* TmScRh2Te2 (I-42d): HSE (remark: 4f levels left out) theoretical band gap 0.8 eV
* rhodium telluride (RhTe$_{2}$) (P-3m1, #164): LDA theoretical band gap 0.0 eV [expt.: RhTe2 (pyrite type, Pa-3): band gap 0 eV (a metal, no gap)]
* WSeS (P-3m1, #164): HSE theoretical band gap 1.2 eV [expt.: WSeS (P3m1): optical gap 1.89 eV (film, 1 layer, 4 K, reflectance contrast and photoluminescence)]
* SnTiSi$_{2}$Se$_{6}$ (P-31c, #163): r²SCAN+rVV10 theoretical band gap 0.7 eV
* Ga8As7P (F-43m): HSE theoretical band gap 1.5 eV
* lithium vanadium sulfide (LiVS$_{2}$) (P6$_{3}$/mmc, #194): HSE theoretical band gap 1.6 eV
* strontium thorium arsenide (SrThAs$_{2}$) (Fd-3m, #227): DD-RSH-CAM with spin-orbit coupling theoretical band gap 0.4 eV
* barium calcium cerium arsenide (Ba$_{3}$CaCe$_{4}$As$_{8}$) (R-3m, #166): r²SCAN+rVV10 theoretical band gap 0.6 eV
* RuBe4Si (F-43m): HSE theoretical band gap 0.1 eV
* Cs$_{8}$ZnIn$_{10}$ intermetallic (P4/nnc, #126): r²SCAN theoretical band gap 0.2 eV
* zinc beryllium telluride (ZnBe$_{4}$Te$_{5}$) (I-4m2, #119): G0W0 with spin-orbit coupling theoretical band gap 2.8 eV
* OsGa$_{2}$ intermetallic (I4/mmm, #139): r²SCAN (remark: without spin-orbit coupling) theoretical band gap 0.0 eV
* CaGeTe2 (R-3m): HSE theoretical band gap 2.1 eV
* copper titanium telluride (Cu$_{2}$TiTe$_{3}$) (Pmmn, #59): r²SCANh theoretical band gap 1.0 eV
* SbBO$_{3}$ (Pc, #7): HSE theoretical band gap 4.7 eV
* VO$_{2}$F (Cc, #9): r²SCAN theoretical band gap 1.9 eV
* Y$_{3}$ONS$_{2}$ (C2/m, #12): HSE theoretical band gap 3.2 eV
* monoclinic GaTe (C2/m): HSE theoretical band gap 1.7 eV [expt.: band gap 1.8 eV (layered, 0 K)]
* Ca$_{4}$LiNaSb$_{2}$O$_{2}$ (P4/mmm, #123): G0W0 with spin-orbit coupling theoretical band gap 1.8 eV
* zirconium osmium telluride (ZrOsTe) (F-43m, #216): HSE theoretical band gap 0.9 eV
* BaGeAs$_{2}$ (C2/c, #15): HSE06+D3 theoretical band gap 0.0 eV
* Ac$_{2}$SrSi$_{2}$O$_{8}$ (R-3m, #166): r²SCAN+rVV10 theoretical band gap 5.2 eV
* Be$_{3}$TeSe$_{2}$ (Imm2, #44): DD-RSH-CAM with spin-orbit coupling theoretical band gap 3.0 eV
* Al$_{2}$InZnAs$_{3}$Se (R3m, #160): HSE theoretical band gap 1.5 eV